{"formula": "monoclinic SnSi2O6", "sg": "C2", "xc": "rigid-ion Morse (force field)", "volume [Å³ per atom]": 14.8}
{"formula": "tetragonal PbSn4S5", "sg": "I4/mmm", "xc": "PW91", "remark": "doubtful: it includes the strain energy of another functional's geometry", "formation energy [eV per atom]": -0.44}
{"formula": "tetragonal NaLaHf2O6", "sg": "I-42m", "case": "-1% biaxial strain in the (110) plane", "xc": "r2SCAN", "theoretical smallest direct gap [eV]": 4.581}
{"formula": "tetragonal Bi2Se", "sg": "I4_1/amd", "case": "+1.5% uniaxial strain along [001]", "xc": "PBEsol", "lattice constant a [Å]": 8.125, "lattice constant c [Å]": 5.706, "density [g/cm³]": 8.762, "mean distance to the nearest neighbour [Å]": 2.950, "shortest distance from Bi to its first shell of neighbours [Å]": 2.950, "longest distance from Bi to its first shell of neighbours [Å]": 3.207}
{"formula": "cubic La2RuAlO6", "sg": "Fm-3m", "xc": "MACE-MPA-0 (machine-learned potential)", "lowest optical phonon at the zone centre (negative if imaginary) [cm⁻¹]": -207.2}
{"formula": "NbReS4", "case": "nanosheet, +2.4% biaxial strain in its plane", "xc": "SevenNet-0 (machine-learned potential)", "energy relative to the unstrained cell [meV/atom]": 12.80, "mean in-plane stress, positive in tension [N/m]": 2.642}
{"formula": "Zr2Si", "sg": "I4/mcm", "measured": "density = 6.04 g/cm³ (Al2Cu type), a = 6.568 Å (CuAl2 type)", "xc": "PBE", "density [g/cm³]": 6.002, "mean distance to the nearest neighbour [Å]": 2.769, "lattice constant a [Å]": 6.627, "lattice constant c [Å]": 5.306, "mean distance from the Si site to its 10 nearest neighbours [Å]": 2.792}
{"formula": "rhombohedral PdCo", "sg": "R-3m", "case": "-1.5% biaxial strain in the (0001) plane", "xc": "MACE-MPA-0 (machine-learned potential)", "remark": "not the ground state", "energy relative to the unstrained cell [meV/atom]": 7.627, "mean in-plane stress, positive in tension [GPa]": -6.319}
{"formula": "AuIn3", "sg": "C2/m", "xc": "PET-OMat-S (machine-learned potential)", "remark": "doubtful; without LO-TO splitting", "highest zone-center phonon [cm⁻¹]": 131}
{"formula": "ZrSn3S8", "case": "nanosheet", "xc": "rSCAN", "electron affinity [eV]": 5.92}
{"formula": "MnPtNi2", "sg": "Pmm2", "case": "-0.8% biaxial strain in the (010) plane", "xc": "PBE", "lattice constant a [Å]": 3.651, "lattice constant b [Å]": 3.771, "lattice constant c [Å]": 7.326, "density [g/cm³]": 12.10, "mean distance to the nearest neighbour [Å]": 2.535, "shortest distance from Pt to its first shell of neighbours [Å]": 2.579}
{"formula": "Zn2BiNbN4", "sg": "Pm", "case": "+0.75% biaxial strain in the (010) plane", "xc": "PBEsol", "energy relative to the unstrained cell [meV/atom]": 0.918, "mean in-plane stress, positive in tension [GPa]": 1.694}
{"formula": "alpha-magnesium bismuthide", "sg": "P-3m1", "measured": "formation enthalpy = -36.5 kcal/mol", "xc": "SevenNet-0 (machine-learned potential)", "formation energy [eV per atom]": -0.18}
{"formula": "rhombohedral elemental silver", "sg": "R-3m", "case": "at 4 GPa", "measured": "Ag (Fm-3m) at ambient pressure: volume = 17.05 Å³/atom (293 K, diffraction)", "xc": "r2SCAN", "volume [Å³ per atom]": 16.8}
{"formula": "tetragonal Ga4P2AsSb", "sg": "I-4", "xc": "PBE", "electron effective mass [electron masses]": 0.07}
{"formula": "trigonal NbMoS4", "sg": "P-3m1", "case": "+1.6% biaxial strain in the (0001) plane, other dimensions held", "xc": "PBE+D3(BJ)", "remark": "doubtful: the average over energy may be far from the value at the Fermi level itself, and can even change the other way", "density of states within about 0.4 eV of the Fermi level [states/eV per atom]": 0.356}
{"formula": "trigonal SbAuNiSn", "sg": "P3m1", "xc": "PET-OMat-S (machine-learned potential)", "lowest optical phonon at the zone centre (negative if imaginary) [cm⁻¹]": 72.81}
{"formula": "monoclinic Co2Pt2PdNi", "sg": "C2/m", "case": "at 3 GPa", "xc": "EAM (force field)", "volume [Å³ per atom]": 12.7}
{"formula": "HfSiO4", "sg": "P-4m2", "case": "on the lattice of HfTiO4", "xc": "PBE", "mean distance to the nearest neighbour [Å]": 1.948, "mean distance from the Si site to its 4 nearest neighbours [Å]": 1.911}
{"formula": "rhombohedral ordered CoGe0.625Si0.375", "sg": "R3", "case": "at 6 GPa", "xc": "PBE", "lattice constant a [Å]": 6.368, "lattice constant c [Å]": 15.70, "density [g/cm³]": 8.302, "mean distance to the nearest neighbour [Å]": 2.329, "shortest distance from Co to its first shell of neighbours [Å]": 2.307, "longest distance from Co to its first shell of neighbours [Å]": 2.862}
{"formula": "orthorhombic AlB5N3P3", "sg": "Amm2", "xc": "r2SCAN", "remark": "doubtful: it includes the strain energy of another functional's geometry", "formation energy [eV per atom]": 0.02}
{"formula": "orthorhombic ordered Si0.5Ge0.5", "sg": "Pmma", "case": "-0.5% biaxial strain in the (001) plane", "xc": "GFN1-xTB (tight binding)", "energy relative to the unstrained cell [meV/atom]": 0.431, "mean in-plane stress, positive in tension [GPa]": -0.593}
{"formula": "tetragonal CdTiO2S", "sg": "P4/mmm", "xc": "MACE-MPA-0 (machine-learned potential)", "lowest optical phonon at the zone centre (negative if imaginary) [cm⁻¹]": -175.5}
{"formula": "trigonal InGa5P6", "sg": "P3m1", "case": "+5.4% shear strain between [1-100] and [11-20]", "xc": "PET-OMat-S (machine-learned potential)", "energy relative to the unstrained cell [meV/atom]": 8.533, "shear stress [GPa]": 2.365}
{"formula": "trigonal Ta2NbC3", "sg": "P-3m1", "case": "at 3 GPa", "xc": "PW91", "density of states at the Fermi level [states/eV per atom]": 0.286}
{"formula": "Zr3HfO8", "sg": "P-43m", "xc": "PBEsol", "theoretical smallest direct gap [eV]": 4.162}
{"formula": "SnSc2Se4", "case": "nanosheet", "xc": "rev-vdW-DF2", "mean distance to the nearest neighbour [Å]": 2.678, "height between the outermost atoms [Å]": 10.88, "lattice constant a [Å]": 3.859, "mean distance from the Sc site to its 6 nearest neighbours [Å]": 2.727}
{"formula": "hexagonal InB5N6", "sg": "P-6m2", "xc": "PBE+D3(BJ)", "volume [Å³ per atom]": 11.4}
{"formula": "tetragonal Hf3Nb2C5", "sg": "I4/mmm", "xc": "PET-MAD-S 1.6 (machine-learned potential)", "shear modulus (Hill average) [GPa]": 177.7, "Young's modulus (Hill average) [GPa]": 429.2, "elastic constant C11 [GPa]": 480.6, "elastic constant C12 [GPa]": 170.1, "elastic constant C13 [GPa]": 83.43, "elastic constant C33 [GPa]": 567.1}
{"formula": "cubic perovskite strontium titanium oxide", "case": "+2.25% uniaxial strain along [111]", "measured": "unstrained SrTiO3 (cubic perovskite, Pm-3m): smallest direct gap = 3.75 eV (Γ-Γ)", "xc": "GW (G₀W₀@PBEsol)", "theoretical smallest direct gap [eV]": 3.529}
{"formula": "monoclinic In6Se5S", "sg": "Cm", "xc": "PET-OMat-S+D3(BJ) (machine-learned potential)", "formation energy [eV per atom]": -0.51}
{"formula": "ZrTiVN3", "sg": "P-3m1", "case": "P-3m1 order with 33% unlike pairs", "xc": "optB88-vdW", "density of states within about 0.4 eV of the Fermi level [states/eV per atom]": 0.575}